{"compound": "orthorhombic BaAl2Si2(010)", "space_group": "Pnma, no. 62", "system": "8.5 Å thick layer", "method": "DFT-PBE", "ionization energy [eV]": 3.67}
{"compound": "3R-tungsten disulphide", "space_group": "R3m, no. 160", "system": "two-dimensional crystal, 3 layers thick", "method": "DFT (LDA)", "remark": "doubtful", "ionization energy [eV]": 5.48, "experiment": "WS2 (R3m): ionisation energy 5.74 eV (film, 1 layer)"}
{"compound": "monoclinic ordered In0.75Ga0.25P(010)", "space_group": "Cm, no. 8", "system": "4.1 Å thick layer", "method": "HSE06@PBE", "ionization energy [eV]": 6.05}
{"compound": "tetragonal BaO2", "space_group": "I4/mmm", "system": "(001) surface, 3.4 Å film", "method": "DFT-PBE", "ionization energy [eV]": 4.19}
{"compound": "SnPtSe2S2", "system": "two-dimensional crystal", "method": "DFT-HSE06", "ionization energy [eV]": 6.67}
{"compound": "cubic lithium zinc nitride(110)", "space_group": "F-43m, no. 216", "system": "8.6 Å thick layer", "method": "PBE+D3(BJ)", "ionization energy [eV]": 3.84}
{"compound": "beta-PbO", "space_group": "Pbcm", "system": "sheet, 1 layer", "method": "HSE06@PBE", "ionization energy [eV]": 5.69}
{"compound": "Ga2TeSe", "space_group": "R3m", "system": "sheet, 2 layers", "method": "HSE06@PBE", "remark": "doubtful", "ionization energy [eV]": 5.18}
{"compound": "rhombohedral bismuth(III) telluride", "space_group": "R-3m, no. 166", "system": "two-dimensional crystal, 2 layers thick", "method": "PBE0@PBE", "ionization energy [eV]": 5.35, "experiment": "Bi2Te3 (R-3m): ionisation energy 5.3 eV (photoemission threshold)"}
{"compound": "trigonal ordered LiCl0.5Br0.5(11-20)", "space_group": "P3m1, no. 156", "system": "4.0 Å thick layer", "method": "DFT-HSE06", "ionization energy [eV]": 8.37}
{"compound": "InGaSe2", "space_group": "P-3m1", "system": "sheet, 2 layers", "method": "revPBE+D3(BJ)", "ionization energy [eV]": 5.21}
{"compound": "InAlPSb", "space_group": "R3m", "system": "(11-20) surface, 8.6 Å film", "method": "PBE+D3(BJ)", "ionization energy [eV]": 5.06}
{"compound": "orthorhombic In2GaSb3(010)", "space_group": "Imm2, no. 44", "system": "20.3 Å thick layer", "method": "r2SCAN+rVV10", "ionization energy [eV]": 4.63}
{"compound": "ilmenite-type magnesium metagermanate(11-20)", "space_group": "R-3, no. 148", "system": "7.4 Å thick layer", "method": "DFT (LDA)", "ionization energy [eV]": 7.34}
{"compound": "tetragonal SnSi2Ge3(100)", "space_group": "I-4m2, no. 119", "system": "hydrogen-terminated film, 4.1 Å thick", "method": "DFT (LDA)", "ionization energy [eV]": 4.58}
{"compound": "trigonal TaSi2C3(11-20)", "space_group": "P3m1, no. 156", "system": "6.3 Å thick layer", "method": "DFT-PBEsol", "ionization energy [eV]": 4.42}